First-principles data

| Crystal | Symmetry | Case | Theory | Remark | Result | experimental value |
|---|---|---|---|---|---|---|
| tetragonal Bi | I4_1/a | - | r2SCAN+rVV10 | - | ΔEf 0.09 eV per atom | - |
| orthorhombic SrI2 | Pbca | - | r2SCAN+rVV10 | - | ΔEf -1.94 eV per atom | formation enthalpy -562 kJ/mol, or -1.94 eV/atom (quoted from a thermochemical compilation) |
| triclinic NbSeF2 | P-1 | - | r2SCAN+rVV10 | - | density ρ 4.74 g/cc; energy above the convex hull of competing phases 55 meV atom⁻¹; E_coh 5.19 eV per atom; density of states at the Fermi energy 0.13 per eV per atom | - |
| hexagonal LiBr | P6_3/mmc | - | r2SCAN+rVV10 | - | net spin moment 0.00 μB/atom | - |
| orthorhombic Ti2AsF | Cmmm | - | r2SCAN+U | - | net spin moment 0.00 μB/atom | - |
| monoclinic YScZrO5 | P2_1/c | - | DFT (r2SCAN) | - | calculated band gap Eg 4.48 eV | - |
| monoclinic Ca2TiVN4 | P2_1/m | (10-2) surface plane | DFT (r2SCAN) | - | γ_surf 1.16 J/m² | - |
| Cu4O3(O2) | C2/c | - | r2SCAN+U | - | calculated minimum direct energy gap 1.28 eV | - |
| monoclinic LaCu2O4 | C2/c | - | DFT (r2SCAN) | - | ΔEf -1.85 eV per atom | - |
| ScPt4Al | Pmn21 | - | DFT (r2SCAN) | - | density ρ 15.22 g/cc; energy above the convex hull of competing phases 117 meV atom⁻¹; E_coh 6.07 eV per atom; density of states at the Fermi energy 0.34 per eV per atom | - |
| trigonal Mn2Te3 | P-31c | (2-1-12) surface plane | DFT (r2SCAN) | - | γ_surf 0.28 J/m² | - |
| monoclinic Mg3O2(TeO3) | P2_1 | - | r2SCAN+rVV10 | - | ΔEf -2.35 eV per atom | - |
| hexagonal Mn3Pd | P6_3/mmc | - | DFT (r2SCAN) | - | ΔEf -0.25 eV per atom | - |
| monoclinic LaTiSbS6 | P2_1/m | no spin | r2SCAN+rVV10 | - | density ρ 3.98 g/cc; E_coh 4.60 eV per atom | - |
| Nb12CrAl5C6 | P-62m | - | DFT (r2SCAN) | - | net spin moment 0.00 μB/atom | - |
| rhombohedral HgCoS2 | R3m | - | DFT (r2SCAN) | - | ΔEf -0.30 eV per atom | - |
| monoclinic AgTiO2 | C2/m | - | r2SCAN+U | - | net spin moment 0.01 μB/atom | - |
| rock salt VC | - | - | DFT (r2SCAN) | - | density ρ 5.87 g/cc; energy above the convex hull of competing phases 72 meV atom⁻¹; E_coh 6.68 eV per atom; density of states at the Fermi energy 0.54 per eV per atom | density 5.8 g/cm³ (NaCl type, X-ray density), cohesive energy 338 kcal/mol, or 7.33 eV per atom |
| orthorhombic CaIn2TiO6 | Ibca | - | DFT (r2SCAN) | - | net spin moment 0.00 μB/atom | - |
| CuAsTe | Pnma | - | hybrid DFT (HSE06) | - | density ρ 5.88 g/cc; energy above the convex hull of competing phases -3 meV atom⁻¹ | - |
| monoclinic HgZn2O3 | Cc | - | r2SCAN+rVV10 | - | calculated minimum direct energy gap 1.15 eV | - |
| rhombohedral Ba4Mo2TcO12 | R-3m | - | r2SCAN+U | - | calculated band gap Eg 1.03 eV | - |
| hexagonal BaP | P-62m | - | r2SCAN+rVV10 | - | calculated band gap Eg 0.84 eV | - |
| monoclinic K8Ag2MoS8 | C2 | (110) surface plane | DFT (r2SCAN) | perhaps lowered by a distortion | γ_surf 0.27 J/m² | - |
| trigonal CaB2TeO6 | P-31c | - | DFT (r2SCAN) | - | ΔEf -2.26 eV per atom | - |
| tetragonal Fe3Pt | P4/mbm | - | DFT (r2SCAN) | - | density ρ 11.47 g/cc; energy above the convex hull of competing phases 39 meV atom⁻¹; E_coh 5.09 eV per atom; density of states at the Fermi energy 0.57 per eV per atom | - |
| SrAg2F4 | I4/mmm | - | r2SCAN+rVV10 | - | calculated band gap Eg 1.91 eV | - |
| tetragonal NaAlO2 | P4_12_12 | - | r2SCAN+rVV10 | - | density ρ 2.77 g/cc; energy above the convex hull of competing phases 6 meV atom⁻¹; E_coh 5.48 eV per atom | NaAlO2 (β, Pna21): density 2.74 g/cm³ |
| orthorhombic IrAsS3 | Pnma | - | r2SCAN+rVV10 | - | density ρ 5.65 g/cc; energy above the convex hull of competing phases 27 meV atom⁻¹; E_coh 4.38 eV per atom | - |
| hexagonal FeInO3 | - | (21-30) surface plane | r2SCAN+U | - | γ_surf 1.38 J/m² | - |
| ilmenite AgSbO3 | R-3 | - | DFT (r2SCAN) | - | ΔEf -1.13 eV per atom | - |
| rhombohedral BiNi2AlO6 | R3 | - | r2SCAN+U+rVV10 | - | calculated minimum direct energy gap 1.30 eV | - |